Calculated properties

Task: estimate the PBE+U result for MgMnV4O8 (Imm2).
Answer: average volume per atom 11.4 Å³ per atom

Task: estimate the DFT-PBEsol result for RbAu3Se2 (P-3m1) (under biaxial strain of +1.2% in the (0001) plane).
Answer: average volume per atom 28.1 Å³ per atom
As measured, unstrained RbAu3Se2 (P-3m1) has a volume of 28.17 Å³/atom (diffraction).

Task: estimate the DFT-PBE result for Y3ScCu4 (Im-3m).
Answer: average volume per atom 20.2 Å³ per atom

Task: estimate the DFT-r2SCAN result for L12 Ni3Fe (Pm-3m) (under biaxial strain of -1.5% in the (001) plane).
Answer: average volume per atom 10.7 Å³ per atom
Experimentally, unstrained Ni3Fe (Pm-3m) has a volume of 11.14 Å³/atom (diffraction).

Task: estimate the SevenNet-0+D3(BJ) (machine-learned potential) result for HfZr2TiO8 (Pmm2).
Answer: average volume per atom 10.9 Å³ per atom

Q: What does DFT (LDA) give for rock salt sodium hydride (under biaxial strain of -0.5% in the (001) plane)?
A: The average volume per atom is 12.6 Å³ per atom.
In the lab, unstrained NaH (Fm-3m) shows a volume of 14.53 Å³/atom (diffraction).

Q: What does DFT-r2SCAN give for L12 MnPt3 (Pm-3m)?
A: The average volume per atom is 15.0 Å³ per atom.
In experiments on it, the volume is 14.80 Å³/atom (diffraction).

Q: What does DFT-PBEsol give for Li2Sn2O5 (Ccc2)?
A: The average volume per atom is 15.1 Å³ per atom.

Q: What does r2SCAN+rVV10 give for Ba4PbZr5O15 (Cmmm)?
A: The average volume per atom is 14.7 Å³ per atom.

Q: What does DFT-PBEsol give for YAH (yttrium orthoaluminate)?
A: The average volume per atom is 11.7 Å³ per atom.
Experimentally, it has a volume of 12.34 Å³/atom (diffraction).

Task: estimate the rev-vdW-DF2 result for Heusler LiPd2Ge.
Answer: average volume per atom 14.1 Å³ per atom

Q: What does DFT-PBE give for AlB2N3 (Cmc2_1) (under biaxial strain of +1.6% in the (010) plane)?
A: The average volume per atom is 7.5 Å³ per atom.

Q: What does DFT-PBE give for W4Ag3 (Fmm2)?
A: The average volume per atom is 16.7 Å³ per atom.

Task: estimate the PET-MAD-S 1.6 (machine-learned potential) result for NbAs (niobium arsenide) (I4_1md).
Answer: average volume per atom 17.6 Å³ per atom
Experiment gives it a volume of 17.39 Å³/atom (diffraction).

Q: What does DFT-PBEsol give for YSc2AlN4 (Cm)?
A: The average volume per atom is 11.4 Å³ per atom.

Q: What does PBE+D3(BJ) give for In4TeSeS2 (P3m1) (under biaxial strain of +1% in the (0001) plane)?
A: The average volume per atom is 29.6 Å³ per atom.

Q: What does DFT-PBEsol give for Na2LiTe3 (Cmcm)?
A: The average volume per atom is 29.2 Å³ per atom.

Task: estimate the DFT-PBEsol result for Pb3BPO3 (P6_3/mmc).
Answer: average volume per atom 17.8 Å³ per atom

Task: estimate the DFT-PBEsol result for L10 NiFe (P4/mmm).
Answer: average volume per atom 10.8 Å³ per atom
When it is measured, the volume is 11.49 Å³/atom (diffraction).

Task: estimate the DFT-PBE result for Ba2PbTiO6 (P4/mmm) (at 8 GPa).
Answer: average volume per atom 13.8 Å³ per atom

Q: What does PET-OMAD-S (machine-learned potential) give for ordered Sn0.25Ge0.75S (Pm) (uniaxial strain ε = -1% along [100])?
A: The average volume per atom is 20.7 Å³ per atom.

Task: estimate the PET-OMat-S+D3(BJ) (machine-learned potential) result for Ga2B2AsPSb2 (Pm).
Answer: average volume per atom 19.7 Å³ per atom

Task: estimate the DFT-PBE result for PbZrO3 (lead zirconate) (Amm2).
Answer: average volume per atom 15.0 Å³ per atom
When it is measured, the volume is 14.36 Å³/atom (diffraction).

Task: estimate the DFT-PBE result for ZrTi2N3 (I4/mmm) (under biaxial strain of +1% in the (001) plane).
Answer: average volume per atom 10.7 Å³ per atom